Formula, Space group, Functional, Cell volume per atom [Å³ per atom], experimental value
Ba3In2O6, I4/mmm, MACE-MPA-0 (machine-learned potential), 18.1, volume 17.29 Å³/atom (diffraction)